First-principles data

formula & space group & system & measured & theory & remark & result \\
\hline
Se3Sn5Te2 & Immm & - & - & r2SCAN & - & crystal density 6.152 g/cc; mean nearest-neighbor separation 3.045 Å; length of lattice vector a 4.356 Å; b-axis length 6.185 Å; length of lattice vector c 21.75 Å; Sn-site bond length averaged over the 6 nearest neighbours 3.085 Å \\
Pb5Pt6Sn & R32 & -2.25% biaxial strain in the (0001) plane, other dimensions held & - & r2SCAN & - & D(E) averaged from about 0.4 eV below to about 0.4 eV above E_F 0.409 states/eV per atom; E(ε) − E(0) 18.34 meV per atom; average in-plane stress (tensile positive) -6.361 GPa \\
BaPbSe2 & P63/mmc & - & - & r2SCAN & - & lowest zone-centre optic mode frequency (negative when imaginary) 27.35 cm^-1 \\
As3GeMg2PSn & P1 & - & - & HSE06 & - & calculated band-gap energy 1.6 eV \\
BLi2N2Na & I4/mmm & - & - & PBEsol & - & volume 10 Å3/atom \\
Cd2Mg2STe3 & Cm & - & - & HSE06 & - & calculated smallest direct gap 2.049 eV; orientationally averaged effective hole mass (harmonic average) 0.377 m_0 \\
Br6Na2SnSr & R3 & - & - & PET-OMAD-S (machine-learned potential) & - & volume 33 Å3/atom \\
2H-copper aluminum oxide & P63/mmc & at 12 GPa & CuAlO2 (P63/mmc) at ambient pressure: volume = 9.99 Å³/atom (diffraction) & rigid-ion Morse (force field) & - & volume 9 Å3/atom \\
InNTi2 & R-3m & on the lattice of Hf2InN & - & PBEsol & - & D(E) averaged from about 0.2 eV below to about 0.2 eV above E_F 0.635 states/eV per atom; mean magnitude of the group velocity on the Fermi surface 2.796 10⁵ m/s \\
Ru3Sc2Sn & Cmmm & - & - & r²SCAN+SOC & - & volume 16 Å3/atom \\
IrNi2MgB & P4/mmm & on the lattice of IrNi2InB & - & r2SCAN & - & calculated band-gap energy 0.0 eV \\
VAg3Au & Cmcm & - & - & SevenNet-0 (machine-learned potential) & not the ground state & volume 17 Å3/atom \\
zinc-blende ZnSe & F-43m & +3.6% shear strain between [110] and [001] & unstrained ZnSe (F-43m): band gap = 2.58 eV (298 K, direct) & HSE06 & - & calculated smallest direct gap 2.314 eV \\
NiPd2Sc6Zn3 & Cmmm & - & - & HSE06 & - & D(E) averaged from about 0.4 eV below to about 0.4 eV above E_F 0.509 states/eV per atom; shear modulus (VRH average) 51.31 GPa; VRH Young's modulus 130.1 GPa; ω_max(Γ) of the simulation cell 257.9 cm^-1; mixing energy relative to Sc2PdZn and Sc2NiZn in the P4/mmm structure 7.203 meV per atom; ν_H 0.268 \\
HfZr2SSe5 & Cm & - & - & SCAN & doubtful: it includes the strain energy of another functional's geometry & mixing energy relative to Zr3SSe5 and Hf3SSe5 in the P31m structure 0.315 meV per atom \\
SSeTe2W2 & Cm & - & - & r²SCAN+rVV10 & - & mean interatomic distance between tellurium and its 3 nearest neighbouring atoms 2.707 Å; mean interatomic distance between selenium and its 3 nearest neighbouring atoms 2.536 Å \\
CoIrMnSi & F-43m & at 12 GPa & - & HSE06 & - & calculated band-gap energy 0.0 eV \\
S7SeSn2Ta2 & P3m1 & -0.75% uniaxial strain along [11-20] & - & r²SCAN+D3(BJ) & - & length of lattice vector a 3.529 Å; length of lattice vector c 23.96 Å; crystal density 5.828 g/cc; mean nearest-neighbor separation 2.519 Å; distance from sulfur to the closest atom in its first coordination shell 2.484 Å; distance from S to its farthest first-shell neighbor 2.540 Å \\
AuSn & Fm-3m & - & AuSn (P63/mmc): volume = 22.35 Å³/atom (diffraction) & r2SCAN & - & volume 23 Å3/atom \\
AuHfTi & P-3m1 & on the lattice of TiNbAu & - & r2SCAN & - & mean nearest-neighbor separation 2.740 Å; Hf-site bond length averaged over the 14 nearest neighbours 2.983 Å \\
AlGaSr2 & R3m & - & - & rVV10+SOC & - & calculated band-gap energy 0.0 eV \\
InLa2NSr & P4/mmm & - & - & PBEsol & - & E_form -0.8 eV/atom \\
BaTiO3 & Amm2 & +0.75% shear strain between [001] and [010] & unstrained BaTiO3 (Amm2): highest zone-centre phonon = 532 cm⁻¹ (Raman scattering) & r2SCAN & without LO-TO splitting & ω_max(Γ) 546 cm^-1 \\
AsBePSn & I212121 & - & - & LDA & - & electron effective mass m* 0.30 m_0 \\